DFT results

HSE06@PBE predicts that the (1 1 0) facet of zinc-blende tin carbide [F-43m, No. 216] (H-terminated 9.0 Å slab) has a calculated band gap E_g of 2.50 eV.
PBEsol gives a two-dimensional (2D) nanosheet of 4H-niobium diselenide [P-6m2, No. 187] (1 layer thick) a calculated band gap E_g of 0.00 eV. As measured, bulk NbSe2 (P-6m2) has a band gap of 0 eV (a metal, no gap).